{"compound": "Mg2BeB5", "space_group": "R-3m", "method": "r2SCAN", "net magnetization [Bohr magnetons per atom]": 0.00}
{"compound": "Ti5MoSn3", "space_group": "P63/mcm", "method": "r2SCAN", "net magnetization [Bohr magnetons per atom]": 0.00}
{"compound": "trigonal Zn₁₁I₂O₁₈", "space_group": "P3̄, trigonal", "method": "r2SCAN", "net magnetization [Bohr magnetons per atom]": 0.00}
{"compound": "Ca3CdO4", "space_group": "P2/c", "method": "r2SCAN", "net magnetization [Bohr magnetons per atom]": 0.00}
{"compound": "tetragonal Zr₄Si₅Se₃", "space_group": "P4mm, tetragonal", "method": "PBEsol", "net magnetization [Bohr magnetons per atom]": 0.00}
{"compound": "Y6ZrTe7", "space_group": "R-3", "method": "r²SCAN+rVV10", "net magnetization [Bohr magnetons per atom]": 0.00}
{"compound": "orthorhombic WSi₂O₇", "space_group": "Pmma, orthorhombic", "method": "r2SCAN", "net magnetization [Bohr magnetons per atom]": 0.00}
{"compound": "orthorhombic CsIn₃Br₆ (cesium indium bromide)", "space_group": "Pnnm, orthorhombic", "method": "r²SCAN+rVV10", "net magnetization [Bohr magnetons per atom]": 0.00}
{"compound": "orthorhombic Li₈HgCd₃S₈ (lithium mercury cadmium sulfide)", "space_group": "Cmm2, orthorhombic", "method": "r²SCAN+rVV10", "net magnetization [Bohr magnetons per atom]": 0.00}
{"compound": "Sc7As3Se", "space_group": "P4/nmm", "method": "r2SCAN", "remark": "the magnetic order is undecided", "net magnetization [Bohr magnetons per atom]": 0.12}
{"compound": "LaPaO4", "space_group": "R-3m", "method": "r2SCAN", "net magnetization [Bohr magnetons per atom]": 0.00}
{"compound": "monoclinic Be₃SeS₂", "space_group": "Cc, monoclinic", "method": "HSE06", "net magnetization [Bohr magnetons per atom]": 0.00}
{"compound": "trigonal PrAl₂Si₂ (praseodymium aluminum silicide)", "space_group": "P3̄m1, trigonal", "method": "r2SCAN", "remark": "4f moments left out", "net magnetization [Bohr magnetons per atom]": 0.00}
{"compound": "orthorhombic InTe (indium telluride)", "space_group": "Cmcm, orthorhombic", "method": "r²SCAN+rVV10", "net magnetization [Bohr magnetons per atom]": 0.00}
{"compound": "Ta3CdP2S2", "space_group": "P-3m1", "method": "r2SCAN", "net magnetization [Bohr magnetons per atom]": 0.00}
{"compound": "rhombohedral Y₂Mn₃Te₃O₁₈", "space_group": "R32, rhombohedral", "method": "r²SCAN+rVV10", "remark": "the magnetic order is undecided", "net magnetization [Bohr magnetons per atom]": 0.12}
{"compound": "hexagonal Mg₂SeS", "space_group": "P6̄m2, hexagonal", "method": "r2SCAN", "net magnetization [Bohr magnetons per atom]": 0.00}
{"compound": "monoclinic Li₈Th₃ZrTe₁₂ (lithium thorium zirconium telluride)", "space_group": "P2, monoclinic", "method": "r2SCAN", "net magnetization [Bohr magnetons per atom]": 0.00}
{"compound": "triclinic NbSb₃₁O₄₈", "space_group": "P1, triclinic", "method": "r²SCANh", "remark": "the magnetic order is undecided", "net magnetization [Bohr magnetons per atom]": 0.03}
{"compound": "Ba3GeO", "space_group": "Pnma", "method": "PBEsol", "net magnetization [Bohr magnetons per atom]": 0.00}
{"compound": "cubic Mg₂Sn₃Se₈ (magnesium tin selenide)", "space_group": "P2₁3, cubic", "method": "r²SCAN+rVV10", "net magnetization [Bohr magnetons per atom]": 0.00}
{"compound": "KGaTe2", "space_group": "I4/mcm", "method": "r2SCAN", "net magnetization [Bohr magnetons per atom]": 0.00}
{"compound": "orthorhombic FeGe (iron germanide)", "space_group": "Immm, orthorhombic", "method": "r2SCAN", "net magnetization [Bohr magnetons per atom]": 0.00, "experimental value": "FeGe (cubic B20, P213): saturation moment per atom 0.5 μB"}
{"compound": "monoclinic La₂Y₅Hf₆N₁₅ (lanthanum yttrium hafnium nitride)", "space_group": "C2/m, monoclinic", "method": "r2SCAN", "net magnetization [Bohr magnetons per atom]": 0.00}
{"compound": "orthorhombic BaHfAlP₃ (barium hafnium aluminum phosphide)", "space_group": "Cmcm, orthorhombic", "method": "r²SCANh", "net magnetization [Bohr magnetons per atom]": 0.00}
{"compound": "tetragonal Sr₂₃HgSi₈O₄₀", "space_group": "P4, tetragonal", "method": "r2SCAN", "net magnetization [Bohr magnetons per atom]": 0.00}
{"compound": "monoclinic AgS₃O₁₀", "space_group": "C2/c, monoclinic", "method": "r2SCAN", "net magnetization [Bohr magnetons per atom]": 0.00}
{"compound": "hexagonal YHfTaB₆ (yttrium hafnium tantalum boride)", "space_group": "P6̄m2, hexagonal", "method": "r2SCAN", "net magnetization [Bohr magnetons per atom]": 0.00}
{"compound": "orthorhombic Pb₅Ga₆O₁₄ (lead gallium oxide)", "space_group": "Cmc2₁, orthorhombic", "method": "r2SCAN", "net magnetization [Bohr magnetons per atom]": 0.00}
{"compound": "tetragonal VGaAl₂ intermetallic", "space_group": "I4/mmm, tetragonal", "method": "r²SCAN+rVV10", "net magnetization [Bohr magnetons per atom]": 0.00}
{"compound": "rhombohedral Pb₂₁CoV₇O₃₂(PO₄)₆", "space_group": "R3, rhombohedral", "method": "r²SCAN+rVV10", "net magnetization [Bohr magnetons per atom]": 0.00}
{"compound": "orthorhombic Ti₃TaO₂ (titanium tantalum oxide)", "space_group": "Cmcm, orthorhombic", "method": "r2SCAN", "net magnetization [Bohr magnetons per atom]": 0.00}